hexagonal AlCsO4Si in P6_3 was studied in SevenNet-l3i5 (machine-learned potential), where its B0 equals 67 GPa. Measurements on AlCsO4Si (Pna21) find a bulk modulus of 42 GPa (293 K, synchrotron powder diffraction to 10 GPa).
Within PET-OMat-S (machine-learned potential), orthorhombic CoFeNiPd in Pmmm is found to have a B0 of 179 GPa.
orthorhombic Ni4O5 in Cmcm was studied in MACE-MPA-0 (machine-learned potential), where its B0 equals 197 GPa.
tetragonal B2HfTa in P4/mmm was studied in DFT (PBEsol), where its B0 equals 224 GPa.
TaAl in Cmmm was studied in DFT (PBEsol), where its B0 equals 161 GPa.
In2Ga2PSb3 in R3m was studied in PET-OMAD-S (machine-learned potential), where its B0 equals 47 GPa.
Within SevenNet-0 (machine-learned potential), trigonal STeZn2 in P3m1 is found to have a B0 of 51 GPa.
Within DFT (PBE), trigonal CdHgS2 in P3m1 is found to have a B0 of 52 GPa.
Within SevenNet-l3i5 (machine-learned potential), trigonal C2GeTi in P3m1 is found to have a B0 of 174 GPa.
HfZrSe4 in P21/m was studied in DFT (PBEsol), where its B0 equals 70 GPa.
rock-salt HfN in Fm-3m was studied in MACE-MPA-0 (machine-learned potential), where its B0 equals 283 GPa. When it is measured, the bulk modulus is 260 GPa.
Within PET-OMat-S (machine-learned potential), tetragonal NaO6Si2Y in P4/mmm (at 4 GPa) is found to have a B0 of 239 GPa.
Within MEAM (force field), wurtzite AlN in P6_3mc is found to have a B0 of 236 GPa. Measurements on AlN (P63mc) find a bulk modulus of 202 GPa (wurtzite).
InAl5As2Sb4 in P3m1 was studied in PET-MAD-S 1.6 (machine-learned potential), where its B0 equals 54 GPa.
rhombohedral MgO3Si in R32 was studied in rigid-ion Morse (force field), where its B0 equals 215 GPa. In experiments on MgO3Si (perovskite, Pnma), the bulk modulus is 266 GPa (300 K).
cubic Si3Sn5 in P-43m was studied in PET-OMAD-S (machine-learned potential), where its B0 equals 51 GPa.
Within DFT (PBE), zinc-blende GaAs in F-43m is found to have a B0 of 60 GPa. Experimentally, it has a bulk modulus of 75 GPa (cubic).
Within PET-OMat-S (machine-learned potential), trigonal N4TaW3 in P-3m1 is found to have a B0 of 353 GPa.
Within MACE-MPA-0 (machine-learned potential), rock-salt BrLi is found to have a B0 of 26 GPa. Measurements on it find a bulk modulus of 24.3 GPa (isothermal, static compression).
tetragonal Ga6N8SiZn in P-42m was studied in GFN1-xTB (tight binding), where its B0 equals 95 GPa.
Within EAM (force field), dhcp Al in P63/mmc is found to have a B0 of 72 GPa. In the lab, Al (Fm-3m) shows a bulk modulus of 75 GPa (pure, soft).
Within DFT (PBE), orthorhombic MoSi2V in Pmmm is found to have a B0 of 187 GPa.
Within SevenNet-l3i5 (machine-learned potential), Cu2NBr in P-4m2 is found to have a B0 of 87 GPa.
GaBNAs in P-6m2 was studied in PBE+D3(BJ), where its B0 equals 74 GPa.
trigonal HfN3NbZr in P3m1 was studied in PET-OMat-S (machine-learned potential), where its B0 equals 255 GPa.
Within SevenNet-0 (machine-learned potential), cubic OP4Y4Zn in P-43m is found to have a B0 of 88 GPa.
vacancy-ordered double perovskite Br6Rb2Sn in Fm-3m (fixed K2SnBr6 cell) was studied in DFT (PBE), where its B0 equals 13 GPa. When unstrained Br6Rb2Sn (Fm-3m) is measured, the bulk modulus is 13.3 GPa (Brillouin scattering / ultrasonics).
Within MACE-MPA-0 (machine-learned potential), tetragonal As3In4P in I-42m is found to have a B0 of 57 GPa.
Within PW91, trigonal AlBiGaSb in P3m1 is found to have a B0 of 42 GPa.
Within PET-OMat-S+D3(BJ) (machine-learned potential), trigonal GeMgN2 in P3m1 is found to have a B0 of 133 GPa.
Within EAM (force field), CsCl-type NiTi is found to have a B0 of 130 GPa. In experiments on NiTi (Pm-3m), the bulk modulus is 140 GPa (B2).
Within DFT (PBEsol), cubic Pd in Fm-3m is found to have a B0 of 204 GPa. When Pd (Fm-3m) is measured, the bulk modulus is 187 GPa (fcc).